DFT results

Calculations on tetragonal Y3Co2Ga [P4/mmm, no. 123] with DFT-PBEsol yield a Debye temperature from elastic constants of 296.9 K.

With DFT-r2SCAN, we obtain for tetragonal ZrAl2Ga [I4/mmm, no. 139] a Debye temperature from elastic constants of 520.5 K.

Experimentally, TiAl3 (I4/mmm) has a Debye temperature of 681 K (single crystal, 295 K, from elastic constants, ultrasonic velocities). Calculations on D019 TiAl3 with PET-OMAD-S (machine-learned potential) yield a Debye temperature from elastic constants of 560.7 K.

Calculations on orthorhombic MgZrCo [Cmcm, no. 63] with DFT-PBEsol yield a Debye temperature from elastic constants of 329.0 K.

With HSE03, we obtain for monoclinic MgAgInTe3 [Cm, no. 8] a Debye temperature from elastic constants of 168.4 K.

With PET-MAD-S 1.6 (machine-learned potential), we obtain for orthorhombic Zr4TaAl [Amm2, no. 38] a Debye temperature from elastic constants of 236.7 K.

Calculations on orthorhombic Ga5PAs4 [Imm2, no. 44] with PET-MAD-S 1.6 (machine-learned potential) yield a Debye temperature from elastic constants of 337.4 K.

Calculations on orthorhombic ScZr2PdCu2Al3 [Amm2, no. 38] with DFT-PBEsol yield a Debye temperature from elastic constants of 413.7 K.

Calculations on Na4PdPtH4 [Cmmm] with DFT-PBEsol yield a Debye temperature from elastic constants of 254.4 K.

With MACE-MPA-0 (machine-learned potential), we obtain for trigonal Mg2Y2LuIn [P-3m1, no. 164] a Debye temperature from elastic constants of 251.2 K.

With DFT-PBEsol, we obtain for orthorhombic BePbPAs [I2_12_12_1, no. 24] a Debye temperature from elastic constants of 295.0 K.

Calculations on Ni2AuGa [P4/mmm] with DFT-HSE06 yield a Debye temperature from elastic constants of 351.1 K.

With DFT-PBEsol, we obtain for monoclinic Ba4ZnCuO6 [C2/m, no. 12] a Debye temperature from elastic constants of 312.8 K.

Calculations on trigonal Be5MgS4Te2 [P3m1, no. 156] with DFT-r2SCAN yield a Debye temperature from elastic constants of 443.1 K.

Calculations on TiTaCo2Si2 [Amm2] with DFT-PBEsol yield a Debye temperature from elastic constants of 299.0 K.

With DFT-HSE06, we obtain for tetragonal Ba2Ga [I4/mmm, no. 139] a Debye temperature from elastic constants of 145.2 K.

Calculations on tetragonal Al3BN2P2 [P-4m2, no. 115] with DFT-PBEsol yield a Debye temperature from elastic constants of 776.6 K.

With DFT-PBEsol, we obtain for Mg2Zr3O8 [C2/m] a Debye temperature from elastic constants of 440.9 K.

Calculations on orthorhombic Ni4CuAgAl2 [Cmmm, no. 65] with EAM (force field) (remark: doubtful: it relaxed to a cell whose proportions differ from the given one's by over 8%) yield a Debye temperature from elastic constants of 272.7 K.

Calculations on NaLiZnTe2 [P3m1] with DFT-PBEsol yield a Debye temperature from elastic constants of 200.8 K.

With DFT-r2SCAN, we obtain for orthorhombic Sc4As3Sb [Cmmm, no. 65] a Debye temperature from elastic constants of 387.9 K.

With DFT-PBEsol, we obtain for Ti2TaAl5 [Pmmm] a Debye temperature from elastic constants of 524.3 K.

With DFT-PBEsol, we obtain for orthorhombic Pt3Pd3Ag3CdIn2 [Cmm2, no. 35] a Debye temperature from elastic constants of 259.9 K.

Calculations on LaSc2Ni [P4/mmm] with DFT-PBEsol yield a Debye temperature from elastic constants of 281.3 K.

With DFT-PBEsol, we obtain for Cs3AuBr2 [I4/mmm] a Debye temperature from elastic constants of 100.7 K.

With DFT-PBEsol, we obtain for cubic AuZnGe [F-43m, no. 216] a Debye temperature from elastic constants of 154.2 K.

Calculations on hexagonal HfNbN2 [P-6m2, no. 187] (periodic 1/1 multilayer) with PET-OMat-S (machine-learned potential) yield a Debye temperature from elastic constants of 544.6 K.

With MACE-MPA-0 (machine-learned potential), we obtain for rhombohedral Sb2ScAlO6 [R3m, no. 160] a Debye temperature from elastic constants of 379.8 K.

With vdW-DF3-opt1, we obtain for cubic Y3ScP4 [Pm-3m, no. 221] a Debye temperature from elastic constants of 459.7 K.

Calculations on orthorhombic ZrIrCu [Cmcm, no. 63] with DFT-PBEsol yield a Debye temperature from elastic constants of 318.7 K.

Calculations on CdCu2ZnO4 [P-42m] with MACE-MPA-0 (machine-learned potential) yield a Debye temperature from elastic constants of 308.4 K.

Calculations on orthorhombic PdCuZn2 [Pmmn, no. 59] with DFT-HSE06 yield a Debye temperature from elastic constants of 276.0 K.